DFT results

DSH gives Mg3CdZn2S6 in Cm a theoretical min. direct gap of 4.223 eV. HSE predicts that Bi$_{4}$CaSrBa$_{2}$Na$_{4}$ in C2/m has a theoretical VBM–CBM gap of 0.5 eV. GGA-PBEsol gives Ti$_{4}$NO in I4$_{1}$md a lattice parameter along the a axis of 6.938 Å, a unit-cell edge length c of 5.974 Å, a density of 5.117 g/cc and a mean distance to the closest neighbouring atom of 2.045 Å. LDA predicts that In2Se in Fmm2 (at 6 GPa) has an average DOS within approximately ±0.2 eV of the Fermi level of 0.289 states/eV per atom and an average electron speed at the Fermi level of 10.95 10⁵ m/s. HSE gives Hg$_{2}$Cd$_{2}$MgSe$_{5}$ in I-4m2 (+1.6% (001) biaxial strain, out-of-plane dimension fixed) a theoretical min. direct gap of 0.914 eV, an energy relative to the unstrained structure of 4.274 meV per atom and a mean in-plane stress σ$_{∥}$ (positive = tensile) of 1.602 GPa. PBEsol+D3 predicts that CO$_{2}$ in P4$_{2}$/mnm (under an applied pressure of 0.5 GPa) has a volume per atom of 13 Å³/atom. In the lab, CO2 (Pa-3) at ambient pressure shows a volume of 14.82 Å³/atom (150 K, diffraction). r²SCAN gives C14H10N4O4 in P-1 (-1.6% uniaxial strain along [100]) an effective mass of electrons of 3.49 m₀. GFN1-xTB (tight binding) predicts that Pb5Se5O in C2/m has a wavenumber of the lowest-lying optical phonon at the Brillouin zone centre (negative if imaginary) of -296.2 1/cm. r²SCAN+rVV10 predicts that Sn$_{2}$SeTe in Pmn2$_{1}$ has a density of 6.176 g/cc, a mean distance to the closest neighbouring atom of 2.848 Å, a lattice parameter along the a axis of 4.269 Å, a unit cell dimension b of 11.83 Å, a unit-cell edge length c of 4.726 Å and a Sn-site bond length averaged over the 3 nearest neighbours of 2.872 Å. GGA-PBEsol gives Na$_{2}$CsSbSe$_{4}$ in I-42m (uniaxial [100] strain of -0.8%) a volume per atom of 33 Å³/atom. GGA-PBEsol predicts that Cs$_{6}$O$_{2}$ClBr in Cmmm has an elastic Debye temperature θ$_{D}$ of 123.4 K. r²SCAN gives PtReS$_{3}$Se in P3m1 (in the TaPtS$_{3}$Se lattice) an average DOS within approximately ±0.2 eV of the Fermi level of 0.422 states/eV per atom, a spin polarization around the Fermi energy of 83.13 % and a largest single-site spin moment (m$_{max}$) of 0.719 Bohr magnetons.